Computed values

DFT-r2SCAN gives hafnium titanate [P1̄] a computed Eg^dir of 3.74 eV.
DFT-PBEsol predicts that Ca₃Pt₂ [P4/mbm] has an atomic volume of 23.7 Å^3/atom.
In the lab, Li2Pt3B (P4332) shows a volume of 12.84 Å³/atom (diffraction). DFT-r2SCAN gives Li2Pt3B [P4332] an atomic volume of 13.0 Å^3/atom.
DFT-r2SCAN gives Na₂ThOs₄Si₂P₂ [I4/mmm] a mass density of 9.84 g/cc, an energy relative to competing phases of 26 meV atom⁻¹, an atomization energy per atom of 5.75 eV atom⁻¹ and a total DOS at the Fermi energy of 0.38 per eV per atom.
DFT-r2SCAN predicts that Zr₃FeAl₅ [P3̄m1] has a total magnetic moment per atom of 0.00 Bohr magnetons per atom.
DFT-r2SCAN predicts that Zr₈Rh₇Bi₈ [F4̄3m] has a computed energy gap of 0.00 eV.
DFT-r2SCAN gives a (111̄) slab of Cs₂₄Sn₇Sb₂Te₂₃ [P1] a surface energy per unit area of 0.18 J m-2.
DFT-r2SCAN gives Ni2BeGe [Fm-3m] a K0 of 195 GPa.
r2SCAN+rVV10 gives Cs₃Rb₂AgP₂ [P6₃/mmc] a mass density of 4.01 g/cc, an energy relative to competing phases of 13 meV atom⁻¹ and an atomization energy per atom of 2.15 eV atom⁻¹.
DFT-r2SCAN gives NaSr₂Ni₄Al₂Si₂ [P4/mmm] a K0 of 28 GPa.
r2SCAN, against HSE06's band edges gives interstitial H in Zn4Se3S [P-43m] a donor ionization energy of 0.78 eV, a min(ET − EV, EC − ET) for the deepest defect level of 0.78 eV, an acceptor CTL w.r.t. VBM of 1.80 eV and a defect formation energy of interstitial hydrogen in the +1 charge state for EF at the top of the valence band of 0.54 eV.
r2SCAN, of the electrons alone, at long wavelengths predicts that Sr₅LaAlHf₃Ge₂O₁₈ [Cm] has a birefringence magnitude of 0.012 and a n of 2.017.